Crystal & Symmetry & System & Theory & Remark & Result & lab value \\
\hline
Pd5Pt5Ru2 & Pmma & 2 + 2 superlattice & GAM & - & formation energy 0.10 eV/atom & - \\
cubic Hf-Fe-Ir-Al compound HfFeIrAl & No. 216 & - & HSE06 & - & volume 14.4 Å³/atom & - \\
Sc2Ag2Cu2InGa & P-4m2 & 2 + 2 superlattice & PBEsol & - & formation energy -0.33 eV/atom & - \\
Zr2SiGe & Pmc21 & 1 + 1 superlattice & PBEsol & - & density of states within about 0.4 eV of the Fermi level 0.303 states/eV per atom & - \\
tetragonal magnesium aluminum yttrium carbide (MgAlY₆C₂) & No. 123 & SL with (m, n) = (2, 2) & PBEsol & - & density of states within about 0.4 eV of the Fermi level 0.739 states/eV per atom & - \\
CaCe3S4 & Cmmm & - & TM & doubtful: it includes the strain energy of another functional's geometry & formation energy -2.13 eV/atom & - \\
Hf2ZrTaW4Si4 & Aem2 & 2 + 2 superlattice & HSE06 & - & calculated band gap 0.00 eV & - \\
tetragonal Fe₄Ti₂SiGe & No. 123 & SL with (m, n) = (3, 3) & PBEsol & - & calculated band gap 0.19 eV & - \\
orthorhombic Ti-Ir compound TiIr₅ & No. 65 & - & r²SCAN & - & density of states within about 0.4 eV of the Fermi level 0.775 states/eV per atom & - \\
ScAgCuGa & F-43m & - & HSE06 & - & formation energy -0.34 eV/atom & - \\
orthorhombic Sr-Ca-Mg-Pb compound Sr₂CaMgPb₂ & No. 26 & SL with (m, n) = (1, 1) & LDA & doubtful: it includes the strain energy of another functional's geometry & formation energy -0.65 eV/atom & - \\
cubic Sr-Rh compound Sr₂Rh & No. 225 & - & r²SCAN & - & lattice constant a 7.295 Å; density 4.758 g/cm³; mean distance to the nearest neighbour 3.159 Å; mean distance from Rh to its 8 nearest neighbours 3.159 Å & - \\
tetragonal Ru-Ni compound RuNi & No. 129 & - & PBEsol & - & density of states within about 0.4 eV of the Fermi level 1.327 states/eV per atom & - \\
HfZrIr3Ni3 & Pmm2 & 1 + 1 superlattice & optPBE-vdW & - & density of states within about 0.4 eV of the Fermi level 0.807 states/eV per atom & - \\
tetragonal BaMgSbH & No. 129 & - & HSE06 & - & volume 25.6 Å³/atom & - \\
orthorhombic ordered Mo₀.₅W₀.₅Fe₃ & No. 38 & SL with (m, n) = (1, 1) & PBEsol+DMFT & - & largest lasting moment of a d shell in the paramagnet 2.101 μB; largest instantaneous moment of a d shell 2.514 μB & - \\
Pb2Sn4S4TeSe & Cm & 1 + 1 superlattice & r²SCAN & - & formation energy -0.45 eV/atom & - \\
simple hexagonal Sn & - & - & PET-OMat-S (machine-learned potential) & - & volume 28.0 Å³/atom & Sn (I41/amd): volume 27.06 Å³/atom (298 K, diffraction) \\
Hg5ZnSeSTe4 & P3m1 & 1 + 1 superlattice & WC & doubtful: it includes the strain energy of another functional's geometry & formation energy -0.20 eV/atom & - \\
CaYS2 & P4/mmm & - & MACE-MPA-0 (machine-learned potential) & - & shear modulus (Hill average) 48.02 GPa; Young's modulus (Hill average) 118.4 GPa; elastic constant C11 132.6 GPa; elastic constant C12 64.21 GPa; elastic constant C13 24.03 GPa; elastic constant C33 174.2 GPa & - \\
Po3Bi2 & - & sheet, two layers, parallel, Po over a deeper Po & r2SCAN+D3(BJ) & - & electron affinity 4.47 eV & - \\
orthorhombic Pt-Rh-Cu-Al compound Pt₂Rh₂CuAl₃ & No. 25 & SL with (m, n) = (2, 2) & PBEsol+DMFT & - & largest lasting moment of a d shell in the paramagnet 0.054 μB; largest instantaneous moment of a d shell 1.127 μB; mass enhancement of the quasiparticles 1.049 & - \\
orthorhombic Cu-Al compound Cu₂Al & No. 62 & - & PBEsol & - & lattice constant a 5.139 Å; lattice constant b 3.733 Å; lattice constant c 7.699 Å; density 6.928 g/cm³; mean distance to the nearest neighbour 2.541 Å; mean distance from Al to its 12 nearest neighbours 2.601 Å & - \\
monoclinic Co₂TeSeS₂ & No. 4 & SL with (m, n) = (2, 2) & MACE-MPA-0 (machine-learned potential) & - & bulk modulus 107 GPa & - \\